Simulation summary

When YAlN2 (space group No. 156) is calculated with MS2, the orientationally averaged effective hole mass (harmonic average) is 1.828 m0.

When Ti3GaB (space group No. 221) is calculated with DFT-PBEsol (remark: without LO-TO splitting), the highest optical phonon frequency at Γ is 734 cm⁻¹.

We ran DFT-PBEsol on CoPt3 (space group No. 221) and found that its cell volume per atom is 14.1 Å³/atom. When it is measured, the volume is 14.06 Å³/atom (diffraction).

When ScInN2 (space group P4/nmm) is calculated with PET-OMat-S (machine-learned potential), the single-crystal elastic constant C44 is 123.7 GPa, the Poisson's ratio (Voigt–Reuss–Hill average) is 0.246, the speed of sound (longitudinal, polycrystalline) is 7.125 km s⁻¹, the S-wave velocity of the polycrystalline material is 4.133 km s⁻¹ and the Θ_D (elastic) is 591.6 K.

We ran DFT-PBEsol on SrMgAgZn (space group No. 160) and found that its formation energy is -0.19 eV/atom.

We ran MS-B86bl on ordered InSe0.5S0.5 (space group No. 10) and found that its CBM effective mass is 0.14 m0.

When Tl2NaInF6 (space group No. 87) is calculated with DFT-r2SCAN, the G_VRH is 15.12 GPa, the Young's modulus (Voigt–Reuss–Hill average) is 41.05 GPa, the single-crystal elastic constant C11 is 75.37 GPa, the single-crystal elastic constant C12 is 38.36 GPa and the single-crystal elastic constant C13 is 31.51 GPa.

When Ga7P2As3Sb2 (space group No. 160) is calculated with DFT-r2SCAN, the cell length a is 4.059 Å, the lattice parameter c is 69.74 Å, the ρ_calc is 5.097 g/cm3 and the mean distance to the closest neighbouring atom is 2.442 Å.

We ran HSE12 on hexagonal ZrO (+1.6% uniaxial deformation along [1-100]) and found that its cell volume per atom is 12.7 Å³/atom. When unstrained ZrO (Fm-3m) is measured, the volume is 12.33 Å³/atom (diffraction).

We ran DFT-HSE06 on CuAu-ordered CuInS2 (space group P-4m2) and found that its cell volume per atom is 21.5 Å³/atom. As measured, CuInS2 (I-42d) has a volume of 21.22 Å³/atom (diffraction).

We ran PBEsol+SOC on VPb2I6 (space group No. 12) and found that its maximum site-projected spin moment is 2.621 μ_B and its magnitude of the largest atomic orbital magnetic moment is 0.021 μ_B.

We ran DFT-HSE06 on Ca4PbO5 (space group No. 87) (remark: doubtful: the cell's symmetry or starting geometry may have kept it from a lower structure) and found that its calculated lowest direct band-gap energy E_dir is 3.498 eV.

When Mg2YSi2 (space group No. 123) (under biaxial strain of +1.6% in the (001) plane) is calculated with HSEsol, the electronic DOS in a window of about ±0.2 eV centered on the Fermi energy is 0.258 states/eV per atom, the strain energy per atom is 5.533 meV per atom and the avg. in-plane stress (+ = tension) is 2.758 GPa.

When V3Mo5 (space group No. 123) ((001) biaxial strain, ε_∥ = -1.5%, ε_⊥ = 0) is calculated with SevenNet-0 (machine-learned potential), the strain energy per atom is 11.12 meV per atom and the avg. in-plane stress (+ = tension) is -8.272 GPa.

When MgNb2O6 (space group No. 38) is calculated with HISS, the Θ_D (elastic) is 318.9 K.

When Al6As5Sb (space group No. 21) (at a pressure of 2 GPa) is calculated with DFT-PBEsol, the lowest zone-center optical phonon frequency (negative if imaginary) is 71.29 cm⁻¹, the lattice thermal conductivity (κ_xx + κ_yy + κ_zz)/3 at 300 K is 36.44 W/mK and the mean κ_lat of the monoisotopic crystal at T = 300 K is 36.76 W/mK.

When CsAlTe2 (space group No. 15) is calculated with DFT-r2SCAN, the ε(0) is 8.0.

When Co4Ni4AsP3 (space group No. 107) (at a pressure of 10 GPa) is calculated with DFT-PBEsol, the cell volume per atom is 10.7 Å³/atom.

When SrCaSb (space group No. 139) (at a pressure of 6 GPa) is calculated with r2SCAN+rVV10, the calculated energy band gap is 0.00 eV.

We ran SCAN0 on wurtzite GaP (space group P63mc) and found that its calculated lowest direct band-gap energy E_dir is 3.061 eV. Experiment gives GaP (P63mc) a band gap of 2.19 eV (nanostructure, film, 10 K, photoluminescence excitation).

When ScTlTe3 (space group No. 36) is calculated with rVV10, the lowest zone-center optical phonon frequency (negative if imaginary) is 18.77 cm⁻¹.

We ran DFT-r2SCAN on AgCuAl2Se4 (space group No. 121) and found that its formation energy is -0.71 eV/atom.

When Sr2LaNbO6 (space group No. 148) is calculated with mBEEF, the formation energy is -3.32 eV/atom.

We ran DFT-r2SCAN on Sc2AlN3 (space group No. 164) (under biaxial strain of +2.4% in the (0001) plane) (remark: without LO-TO splitting) and found that its highest optical phonon frequency at Γ is 688 cm⁻¹.